Simulation summary

[DFT-PBE] Ni3CoN [R3m]: average DOS within approximately ±0.2 eV of the Fermi level = 1.053 states/eV per atom, spin polarisation near the Fermi level = -19.17 %, largest atomic spin magnetic moment = 0.339 μ_B
[DFT-PBE] LaGdO2S [P3m1]: largest atomic spin magnetic moment = 6.773 μ_B
[GW (G₀W₀@PBEsol)] wurtzite AlP [P63mc]: calculated Eg (direct) = 3.252 eV; vs lab value: AlP (zincblende, F-43m): smallest direct gap = 3.62 eV (300 K, excitonic gap, photoluminescence)
[DFT-PBE] La2MnAlO6 [P4/mmm] (remark: doubtful): magnetic moment per atom = 0.35 μ_B/atom
[DFT-PBE] monoclinic As₆P₅Sb [#8]: density = 4.233 g/cm³, mean nearest-neighbour (NN) spacing = 2.437 Å, unit cell dimension a = 6.302 Å, b-axis lattice constant = 10.92 Å, unit-cell edge length c = 8.537 Å, lattice angle β of the conventional cell = 104.2 deg
[revPBE+D3(BJ)-ATM] tetragonal O₄SbSc [#82]: c33 = 19.22 GPa, c44 = 2.37 GPa, isotropic Poisson ratio (VRH) = 0.274, longitudinal sound velocity vl (polycrystalline) = 2.308 km/s, polycrystalline transverse sound velocity = 1.288 km/s, Debye temperature ΘD from the average sound velocity = 148.1 K
[PET-OMAD-S (machine-learned potential)] orthorhombic MoSi₆W₂ [#69]: cell volume per atom = 13.3 Å3/atom
[DFT-PBE] Hf3SnO8 [Pmm2], +2% uniaxial strain along [100] (remark: doubtful): hole effective mass (harmonic mean over directions) = 1.536 m0
[PET-OMat-S (machine-learned potential)] hexagonal Sb₄Si₃ [#176]: shear modulus (VRH average) = 9.32 GPa, isotropic Young's modulus in the Voigt–Reuss–Hill (VRH) scheme = 25.65 GPa, c11 = 45.09 GPa, c12 = 26.07 GPa, c13 = 29.66 GPa, c33 = 51.19 GPa
[DFT-PBE] rhombohedral IMn₂P [#166] (remark: not the ground state): average DOS within approximately ±0.2 eV of the Fermi level = 0.673 states/eV per atom, mean magnitude of the group velocity on the Fermi surface = 2.532 10⁵ m/s, spin polarisation near the Fermi level = -27.42 %, largest atomic spin magnetic moment = 2.638 μ_B
[DFT-PBEsol] delta-hafnium nitride: cell volume per atom = 11.4 Å3/atom; vs lab value: volume = 11.53 Å³/atom (diffraction)
[SevenNet-l3i5 (machine-learned potential)] hexagonal aluminum vanadate [#186]: cell volume per atom = 21.7 Å3/atom